Computed values

Ti2MnFeIr2Al2 (P-4m2) | SCAN+rVV10 | magnetic moment: 0.12 Bohr magnetons per atom
RuPt6Ni (P4/mmm) | GGA-PBEsol | magnetic moment: 0.08 Bohr magnetons per atom
Ti5Co (P4/mmm) | r²SCAN | magnetic moment: 0.06 Bohr magnetons per atom
L21 TaCo2Al, +1% (110) biaxial strain | r²SCAN | magnetic moment: 0.50 Bohr magnetons per atom [measured: unstrained TaCo2Al (Fm-3m): saturation moment per atom = 0.375 μB]
Li2VF6 (P-31m) | r²SCAN | magnetic moment: 0.11 Bohr magnetons per atom
LaMn2Si2C (P4/mmm), (100)-layered antiferromagnetic order | TM | magnetic moment: 0.00 Bohr magnetons per atom
KLa2MnO5 (Immm), spins up-up-down | LDA | magnetic moment: 0.14 Bohr magnetons per atom
TiCrIrZn (F-43m), spins parallel | OFR2 | magnetic moment: 0.75 Bohr magnetons per atom